Crystal  Symmetry  Theory  Volume [Å³ per atom]  experiment
InTi5Te8  C2/m  r2SCAN+rVV10  26.2  -
PaYRb2Se4  P2/m, no. 10  r2SCAN+rVV10  30.6  -
Rh2Mg3La2  C2/m, no. 12  r²SCAN  22.9  -
VAgTeO5  P2_1/c, no. 14  r²SCAN  13.9  -
ZnAuY2  P4/mmm, no. 123  r²SCAN  22.8  -
NaLaS2 (sodium lanthanum sulfide)  R-3m, no. 166  r2SCAN+rVV10  25.1  -
Pt2Pd3Fe3  Cmmm, no. 65  r²SCAN  14.2  -
Mn2VO5H  Pnma, no. 62  r2SCAN+U  11.6  volume 11.62 Å³/atom (293 K, diffraction)
Ni9Mg2Ce  R-3m, no. 166  r²SCAN  13.1  -
Rb7TeCl5  Cmcm, no. 63  r2SCAN+rVV10  38.1  -
PaLiK2O4  P2/m, no. 10  r²SCAN  15.4  -
Fe2CuH2As2O10  P-1, no. 2  r2SCAN+U  11.1  -
RhCoMn2Ti2Si2  P-4m2, no. 115  r²SCAN  12.0  -
Ni4TaP2  P4_2/mnm, no. 136  r²SCAN  11.5  -
KZnVCl6  C2/c  r2SCAN+U+rVV10  25.7  -
NiSrAs2  Cmcm, no. 63  r²SCAN  20.0  -